{"compound": "Nb₂Cu₃O₈", "space_group": "P1̄", "method": "DFT (PBEsol)", "remark": "not the ground state; doubtful: the moment doesn't fit the electron count, so bands are partly filled on this k-mesh", "electronic density of states near the Fermi level (within about 0.4 eV) [states/eV per atom]": 0.296, "degree of spin polarisation around EF [%]": -8.30, "maximum atom-resolved spin moment [μB]": 0.541, "lab value": "ordered moment = 0.69 μB (triclinic, polar helicoidal magnetic phase, powder, for Cu, 1.6 K)"}